Calculated properties

DFT (PBEsol) gives Sr2La2O5 (space group Cmce) a computed bandgap of 3.40 eV. r2SCAN meta-GGA predicts that the scandium hafnium oxide Sc4Hf3O12 (space group P-1) has a computed bandgap of 4.75 eV. HSE06 hybrid DFT gives InSb3Se6 (space group P21/m) a computed bandgap of 0.64 eV. r2SCAN+rVV10 gives PbZnO3 (space group R-3) a computed bandgap of 0.35 eV. r2SCAN+rVV10 gives In4AsP3 (space group I-42m) a computed bandgap of 0.81 eV. HSE06 hybrid DFT predicts that TcSi15C16 (space group I-43m) has a computed bandgap of 0.77 eV. r2SCAN meta-GGA gives CuHf23N12 (space group Pmm2) (no spin) a computed bandgap of 0.00 eV. HSE06 hybrid DFT predicts that pyrite-type RuS2 (space group Pa-3) has a computed bandgap of 1.73 eV. Measurements on it find a band gap of 1.22 eV (single crystal, optical absorption). HSE06 hybrid DFT gives CaCu2SiSe2S2 (space group C2) a computed bandgap of 2.73 eV. an optimally tuned hybrid with spin-orbit coupling predicts that CuMgVO4 (space group Cmcm) has a computed bandgap of 3.10 eV. HSE06 hybrid DFT predicts that Cu9SbAs2S12 (space group I-42m) has a computed bandgap of 0.61 eV. r2SCAN meta-GGA predicts that HfCoGe2 (space group Pbam) has a computed bandgap of 0.00 eV. HSE06 hybrid DFT predicts that AcTaO4 (space group Cmc21) has a computed bandgap of 4.79 eV. DD-r2SCANH with spin-orbit coupling gives Sr4HfO6 (space group R-3c) a computed bandgap of 6.57 eV. r2SCAN meta-GGA predicts that Zr6AuBi2 (space group P-62m) has a computed bandgap of 0.00 eV. HSE06 with spin-orbit coupling gives MgHg2CdSe4 (space group I-42m) a computed bandgap of 1.01 eV. HSE06 hybrid DFT predicts that the tungsten nitride W2N (space group I41/amd) has a computed bandgap of 0.00 eV. HSE06 hybrid DFT gives the nickel manganese oxide Ni2Mn3O8 (space group C2/m) a computed bandgap of 3.00 eV. G0W0 with spin-orbit coupling gives AgIn2AsS2 (space group I-4m2) a computed bandgap of 0.67 eV. HSE06 hybrid DFT gives the gadolinium silver selenide GdAgSe2 (space group R-3m) a computed bandgap of 2.47 eV. G0W0 with spin-orbit coupling predicts that Mg2Si2As3P (space group C2) has a computed bandgap of 2.09 eV. HSE06 hybrid DFT predicts that the titanium vanadium oxide TiV2O7 (space group Pa-3) has a computed bandgap of 3.49 eV. HSE06 hybrid DFT predicts that Cu16Cd8Sn7SiTe32 (space group I-42m) has a computed bandgap of 0.75 eV. DD-RSH-CAM with spin-orbit coupling predicts that orthorhombic-I HfO2 has a computed bandgap of 7.00 eV. Measurements on HfO2 (phase not stated) find a band gap of 5.8 eV (approximate). r2SCAN meta-GGA gives Cs3CaEu4Mo8O32 (space group P1) a computed bandgap of 0.00 eV. HSE06 hybrid DFT gives MgGe2B2O8 (space group P-1) a computed bandgap of 5.08 eV. HSE06 hybrid DFT predicts that melilite-type Ba2MgSi2O7 has a computed bandgap of 6.27 eV. In experiments on Ba2MgSi2O7 (phase not stated), the band gap is 7.44 eV (approximate, host of Eu-doped phosphor, photoluminescence excitation). HSE06 hybrid DFT predicts that KPrF4 (space group Pnma) (remark: 4f levels left out) has a computed bandgap of 9.54 eV. r2SCANh gives the manganese titanium oxide Mn2TiO4 (space group P4322) a computed bandgap of 2.26 eV. r2SCAN0 gives Sn8Ge7TaF48 (space group Fmmm) a computed bandgap of 3.09 eV. HSE06 with spin-orbit coupling gives the strontium aluminum nitride Sr3Al2N4 (space group Pnna) a computed bandgap of 3.05 eV. r2SCAN+rVV10 predicts that the barium hafnium nitride BaHfN2 (space group P4/nmm) has a computed bandgap of 1.60 eV. Experimentally, it has a band gap of 2.17 eV (polycrystal, optical absorption edge).